DFT results

formula	symmetry	case	experimental value	theory	remark	result
orthorhombic InVO4	Cmcm, No. 63	Zn substitutional on vanadium, on 1 of 6 sublattice sites	-	B3LYP	-	calculated occupied-unoccupied gap 1.346 eV; total spin moment ms of the cell 3 Bohr magnetons; largest local magnetic moment (spin contribution) 0.883 Bohr magnetons
tetragonal CoNiCuAl3	P4mm, No. 99	(110) facet, 4.1 Å thick film	-	GGA-PBEsol	-	vacuum work function 4.79 eV
tetragonal Zr3Pd2Zn	P4mm, No. 99	Au substitutional on Pd (13-fold site), on 1 of 8 sublattice sites	-	GGA-PBEsol	-	electronic density of states near the Fermi level (within about 0.4 eV) 0.770 states/eV per atom
keatite (SiO2)	P43212	Ir substituting for Si (site 1 of 2), 1 in 12	-	TM	doubtful: it includes the strain energy of another functional's geometry	energy of substitution 9.94 eV
trigonal Li2BaCaP2	P-3m1, No. 164	(11-20) facet, 11.0 Å thick film	-	sX-LDA	-	calculated Eg^dir 1.294 eV
monoclinic Mg2Cd2Se3Te	C2, No. 5	Sb substitutional on Se (site 2 of 2), on 1 of 12 sublattice sites	-	GGA-PBEsol	-	energy of substitution 2.66 eV
TiMn2Pt3	Cmmm	(010) surface, 11.8 Å film	-	GGA-PBEsol	not the ground state	average nearest-neighbor distance ⟨dNN⟩ 2.645 Å; separation of the film's two opposite outermost atomic planes 10.27 Å; shortest interatomic distance 2.612 Å
rhombohedral Nb2Cr3Fe	R-3m, No. 166	-	-	PBEsol+DMFT	-	largest local d moment surviving at long times in the paramagnet 0.803 Bohr magnetons; max. instantaneous d moment 2.016 Bohr magnetons
trigonal CoCuSnBi	P3m1, No. 156	(11-20) facet, 6.1 Å thick film	-	r²SCAN	-	electronic density of states near the Fermi level (within about 0.2 eV) 0.779 states/eV per atom
hexagonal Zr3Hf3Ge2P	P-62m, No. 189	-	-	mBEEF	-	electronic density of states near the Fermi level (within about 0.4 eV) 0.374 states/eV per atom
karelianite (V2O3)	-	-	volume 9.86 Å³/atom (diffraction)	MACE-MPA-0 (machine-learned potential)	-	volume per atom 10.7 Å³/atom
BaPd2Ga	Pmmn	neutral Ba interstitial, 32-atom cell, from the pure elements	-	r²SCAN+SOC	doubtful: it includes the strain energy of another functional's geometry	formation energy E_f 1.80 eV
tetragonal SnTe3	P4/mmm, No. 123	(110) facet, 9.4 Å thick film	-	r²SCAN+rVV10	-	vacuum work function 4.44 eV
rhombohedral RbSr2O6I	R-3, No. 148	Te substitutional on I, on 1 of 4 sublattice sites	-	DFT-LDA	doubtful: it includes the strain energy of another functional's geometry	energy of substitution -0.50 eV
monoclinic Hg2InSe	C2/m, No. 12	-	-	N12	doubtful: it includes the strain energy of another functional's geometry	E_f -0.13 eV per atom
trigonal Cd4HgZnSe6	P3m1, No. 156	In substitutional on Cd (site 3 of 4), on 1 of 16 sublattice sites	-	HSE	-	calculated widest DOS gap near the Fermi level EF 0.884 eV; calculated occupied-unoccupied gap 0.000 eV